Compound	Symmetry	Case	expt.	Method	Remark	Result
TiCrMn2Rh12	I4/mmm, No. 139	-	-	DFT-r2SCAN	-	magnetization M 0.53 μB per atom
CuBGe4N4	P-43m, No. 215	-	-	DFT-PBEsol	doubtful: two programs disagree under PBEsol	formation energy 1.39 eV per atom
Au2CuSn	Fm-3m, No. 225	6 GPa	-	PET-OMat-S (machine-learned potential)	-	average volume per atom 17.3 Å3/atom
MnSb2O6	P42/mnm, No. 136	-	MnSb2O6 (P321): ordered moment = 4.6 μB (for Mn, at 2.6 K, by neutron diffraction, on a powder)	DFT-PBEsol	not the ground state	density of states N(E) averaged over approximately EF ± 0.4 eV 0.211 states/eV per atom; degree of spin polarisation around EF 60.70 %; largest local magnetic moment (spin contribution) 4.179 μB
ordered Si0.125Ge0.875	Cm, No. 8	-	-	DFT-PBEsol	-	density of states N(E) averaged over approximately EF ± 0.2 eV 0.029 states/eV per atom
Hf2TlN	R3m	-	-	MACE-MPA-0 (machine-learned potential)	-	shear modulus (VRH average) 60.48 GPa; Young's modulus (Voigt–Reuss–Hill average) 157.1 GPa; C11 216.9 GPa; C12 77.19 GPa; C13 88.95 GPa; C33 230.0 GPa
Sc2LiCu2	I4/mmm, No. 139	constrained to the Sc2PtCu2 lattice	-	DFT-r2SCAN	-	bulk modulus 86 GPa
La2YAg	I4/mmm, No. 139	-	-	DFT-r2SCAN	-	density of states N(E) averaged over approximately EF ± 0.2 eV 1.130 states/eV per atom
C9H7N5	P-1, No. 2	3 GPa	-	r²SCAN+D3(BJ)-ATM	doubtful	reciprocal of the direction-averaged inverse hole effective mass 2.910 m0
CaPtSb2	P4/nmm	on the lattice of CaNiSb2	-	DFT-HSE06	-	density of states N(E) averaged over approximately EF ± 0.2 eV 0.319 states/eV per atom
MgGeZnSe3	P3m1, No. 156	1 GPa	-	r²SCANh	-	average volume per atom 20.2 Å3/atom
HfZrO6	Pm	-	-	LAK	doubtful: it includes the strain energy of another functional's geometry	formation energy -2.71 eV per atom
Ta2Mo5	R-3m, No. 166	under biaxial strain of -1% in the (10-10) plane	-	DFT-r2SCAN	-	unit cell dimension a 4.529 Å; cell parameter along the c axis 19.23 Å; volumetric mass density 12.40 g/cc; average nearest-neighbour interatomic distance 2.700 Å; smallest first-neighbour distance of tantalum 2.742 Å; distance from tantalum to the furthest atom in its first coordination sphere 3.189 Å
HfZr2S5Te	P1, No. 1	under biaxial strain of -2% in the (001) plane	-	r²SCAN+D3(BJ)	-	reciprocal of the direction-averaged inverse hole effective mass 0.359 m0; total energy per atom referenced to zero strain 9.471 meV per atom; average in-plane stress (σxx + σyy)/2 (tensile > 0) -3.153 GPa
FeMn	Pm-3m, No. 221	-	-	BEEF-vdW	-	magnetization M 1.61 μB per atom
Zr2PdCu	P4/mmm, No. 123	-	-	PET-OMAD-S (machine-learned potential)	-	shear modulus (VRH average) 18.32 GPa; Young's modulus (Voigt–Reuss–Hill average) 52.44 GPa; C11 135.8 GPa; C12 131.5 GPa; C13 121.8 GPa; C33 129.2 GPa